With r²SCAN, we obtain for half-Heusler HfPtGe (F-43m) a bulk modulus of 167 GPa.
With PBE, we obtain for fcc Ir (Fm-3m) a density of states within about 0.2 eV of the Fermi level of 0.940 states/eV per atom, a mean Fermi velocity of 7.723 10⁵ m/s, a shear modulus (Hill average) of 231.4 GPa, a Young's modulus (Hill average) of 569.5 GPa, an elastic constant C11 of 598.5 GPa and an elastic constant C12 of 229.5 GPa. When it is measured, the shear modulus is 200 GPa, the Young's modulus is 517 GPa, the C11 is 580 GPa (fcc, 298 K) and the C12 is 242 GPa (single crystal, 300 K).
Calculations on a free-standing 2D crystal of S3 Se1 Sn2 (+1.5% in-plane biaxial strain) with PET-OMat-S (machine-learned potential) (remark: without LO-TO splitting) yield a top optical phonon of 321 cm-1.
Calculations on a free-standing 2D crystal of Hf2 S6 Zr1 with PBEsol yield a lattice constant a of 3.611 Å, a lattice constant b of 18.75 Å, a mean distance to the nearest neighbour of 2.533 Å, a height between the outermost atoms of 2.902 Å, a shortest distance from Hf to its first shell of neighbours of 2.530 Å and a longest distance from Hf to its first shell of neighbours of 2.536 Å.
Calculations on Cu2TaNbS6 (Pmc21) with PET-OMAD-S (machine-learned potential) yield a volume of 19.0 Å³/atom.
Calculations on SnTiO3 (Amm2) (at 5 GPa) with PBEsol (remark: doubtful) yield a shortest distance from Sn to its first shell of neighbours of 2.201 Å.
Calculations on Ge1 O8 Si2 Sn1 (Imm2) (at p = 15 GPa) with PBEsol yield a lattice constant a of 6.046 Å, a lattice constant b of 6.172 Å, a lattice constant c of 5.705 Å, a density of 5.857 g/cm³, a mean distance to the nearest neighbour of 1.787 Å and a shortest distance from O to its first shell of neighbours of 1.742 Å.
With LDA, we obtain for CuSe2 (Pa-3) a density of states within about 0.4 eV of the Fermi level of 0.557 states/eV per atom.
With PBE, we obtain for C1 Ge3 Ru4 (R3) (remark: doubtful: the gap is so narrow that the bands may be crossed or inverted) a theoretical band gap of 0.04 eV.
Calculations on Cu1 F4 Fe1 (Cmmm) with PBE yield a net moment of 0.83 μB/atom.
Calculations on Mg2 O3 Zn1 (Immm) (under biaxial strain of +2% in the (010) plane, other dimensions fixed) with PET-MAD-S 1.6 (machine-learned potential) yield an energy relative to the unstrained cell of 8.201 meV/atom and a mean in-plane stress, positive in tension of 6.576 GPa.
Calculations on Ag2 In1 O4 Sc1 (P-3m1) ((0001) in-plane biaxial strain of +1%) with PBEsol yield a volume of 14.3 Å³/atom.
Calculations on tetragonal PbSnF4 with r2SCAN+rVV10 yield a lattice constant a of 4.263 Å, a lattice constant c of 10.31 Å, a density of 7.120 g/cm³ and a mean distance to the nearest neighbour of 2.271 Å. Measurements on PbSnF4 (P4/nmm) find a = 4.22, c = 11.415 Å (tetragonal) and a density of 6.57 g/cm³ (tetragonal, X-ray density).
With SevenNet-0 (machine-learned potential), we obtain for Bi1 Cu1 S2 (R-3m) a volume of 20.0 Å³/atom. Experimentally, Bi1 Cu1 S2 (Pnma) has a volume of 21.81 Å³/atom (diffraction).
With PBE, we obtain for GaB2As2Sb (P3m1) a bulk modulus of 88 GPa.
With PET-OMat-S (machine-learned potential), we obtain for Al2 N7 Sc5 (R-3m) (remark: without LO-TO splitting) a top optical phonon of 686 cm-1.